PBEsol predicts that Sn3Bi2Se3Te3 [C2/m] (+3% biaxial strain in the (010) plane) has a near-Fermi-level density of states (DOS, window half-width ≈ 0.4 eV) of 0.320 states/eV per atom, a strain energy of 17.20 meV/atom and an average in-plane normal stress (+ tensile, − compressive) of 2.876 GPa.
r2SCAN+SOC predicts that La2YBiTe2 [Imm2] (-2.4% uniaxial strain along [001]) has a near-Fermi-level density of states (DOS, window half-width ≈ 0.2 eV) of 0.547 states/eV per atom.
SG4 predicts that Hf4N3 [No. 12] (under biaxial strain of -3% in the (001) plane) has a near-Fermi-level density of states (DOS, window half-width ≈ 0.2 eV) of 0.307 states/eV per atom, a strain energy of 34.62 meV/atom and an average in-plane normal stress (+ tensile, − compressive) of -14.90 GPa.
r2SCAN gives V4TiC5 [No. 166] a mean atomic volume of 9.1 Å3/atom.
PET-OMAD-S (machine-learned potential) predicts that V3Re4 [No. 148] has a mean atomic volume of 13.7 Å3/atom.
MS0 predicts that ZrCo6P4 [No. 187] (ε_biax = +2.4% in the (10-10) plane, all other strains zero) has a near-Fermi-level density of states (DOS, window half-width ≈ 0.4 eV) of 0.699 states/eV per atom.
MACE-MPA-0 (machine-learned potential) gives V3Cr4 [R-3] (+1% uniaxial strain along [0001]) a strain energy of 0.680 meV/atom and a uniaxial stress (tension positive) of 1.752 GPa.
PBEsol gives UAgGa [P63/mmc] a unit cell dimension a of 4.804 angstrom, a lattice parameter c of 5.613 angstrom, a crystal density of 12.30 g cm⁻³ and an average nearest-neighbour interatomic distance of 2.785 angstrom.
LDA gives SrCuSeF [P4/nmm] a mean atomic volume of 16.9 Å3/atom. When it is measured, the volume is 18.25 Å³/atom (diffraction).
PBEsol predicts that Ni7Ge [No. 187] (under biaxial strain of +1.2% in the (0001) plane) has a near-Fermi-level density of states (DOS, window half-width ≈ 0.2 eV) of 1.579 states/eV per atom, a spin polarization around the Fermi energy of -61.70 %, a largest local magnetic moment (spin contribution) of 0.565 μ_B, a strain energy of 3.779 meV/atom and an average in-plane normal stress (+ tensile, − compressive) of 4.446 GPa.
GFN1-xTB (tight binding) predicts that Ti8Pb [No. 139] (remark: doubtful: it relaxed to a cell whose proportions differ from the given one's by over 8%) has a mean atomic volume of 18.5 Å3/atom.
HSE06 gives TaW4Cr4 [I4/mmm] (at 12 GPa) a near-Fermi-level density of states (DOS, window half-width ≈ 0.2 eV) of 0.380 states/eV per atom.
HSE06 predicts that PuCo2Si2 [No. 69] has a calculated E_g of 0.00 eV.
PBEsol predicts that AuSnCo6In4 [No. 156] has a mean atomic volume of 15.8 Å3/atom.
r2SCAN+D4 gives AgInSeS [No. 160] a formation enthalpy of -0.53 eV atom⁻¹.
HSE06 gives Cu3NbTe4 [No. 121] a calculated E_g of 0.48 eV.